First-principles data

## Th3O4S2 (space group Pnma, #62)
r2SCAN+rVV10 results
formation energy: -3.55 eV/atom

## TiCrB3 (space group Cmcm, #63)
GGA-PBE results
formation energy: -0.80 eV/atom

## Ni3Be8B (space group R3m, #160)
r²SCAN results
formation energy: -0.28 eV/atom

## Li2CuCr2O8 (space group P-1)
r²SCAN results
formation energy: -1.81 eV/atom

## PaPtSi (space group P-3m1, #164)
r²SCAN results
formation energy: -1.04 eV/atom

## ReF6 (space group R-3m)
r2SCAN+rVV10 results
formation energy: -2.31 eV/atom

## Co2MnSe4 (space group Fd-3m, #227)
r2SCAN+rVV10 results
formation energy: -0.49 eV/atom

## Hf3Pt (space group Cmcm)
GGA-PBE results
formation energy: -0.54 eV/atom

## RuBe2 (space group P-62m, #189)
GGA-PBE results
formation energy: -0.40 eV/atom

## Li2PrSb2 (space group P4/nmm, #129)
r2SCAN+rVV10 results
formation energy: -0.88 eV/atom

## RbK5O3 (space group R-3m)
r²SCAN results
formation energy: -1.14 eV/atom

## Cr2VO4 (space group I4_1md, #109)
r2SCAN+U results
formation energy: -2.22 eV/atom

## ZnCo4Fe3O8 (space group R-3m, #166)
r²SCAN results
formation energy: -1.18 eV/atom

## SrCu2Cl6 (space group P-1, #2)
r2SCAN+rVV10 results
formation energy: -1.43 eV/atom

## ScB3C3 (space group Pm-3n, #223)
GGA-PBE results
formation energy: 0.07 eV/atom

## Ta5WB4 (space group P4/m, #83)
GGA-PBE results
formation energy: -0.68 eV/atom

## FeBrCl (space group P6_3mc, #186)
r2SCAN+rVV10 results
formation energy: -0.92 eV/atom

## PH4Cl3 (space group Cm, #8), without spin polarization
r2SCAN+D4 results
formation energy: -0.49 eV/atom

## RbCo2TeO6 (space group C2)
r2SCAN+rVV10 results
formation energy: -1.40 eV/atom

## YCrF6 (space group R-3, #148)
r²SCAN results
formation energy: -3.75 eV/atom

## HBO2 (space group Cc)
PBE0 results
formation energy: -1.90 eV/atom
measured: HBO2 (orthorhombic, form III, Pnma): formation enthalpy -791 kJ/mol (298.15 K, solution calorimetry in water)

## K4V2O7 (space group P1, #1)
r²SCAN results
formation energy: -2.47 eV/atom

## TiTa2O6 (space group P4_2/mnm, #136)
GGA-PBE results
formation energy: -2.76 eV/atom

## Rb2HgF4 (space group Amm2)
HSE results
formation energy: -2.22 eV/atom

## SrGe6 (space group Cmcm, #63)
r²SCAN results
formation energy: -0.13 eV/atom

## Tm3Ir (space group Pnma)
r²SCAN results
formation energy: -0.70 eV/atom

## CaFe2S4 (space group I422, #97)
r²SCAN results
formation energy: -1.05 eV/atom

## UMoTcSb (space group F-43m, #216)
GGA-PBE results
formation energy: 0.09 eV/atom

## Na2Cu2TeO6 (space group C2/m, #12)
r²SCAN results
formation energy: -1.28 eV/atom

## PbOs2O6 (space group P-31m, #162)
r²SCAN results
formation energy: -1.16 eV/atom

## NaYCl4 (space group P2/c, #13)
r2SCAN0 results
formation energy: -2.51 eV/atom

## Cs2HgPb (space group P6_3/mmc, #194)
r2SCAN+rVV10 results
formation energy: -0.26 eV/atom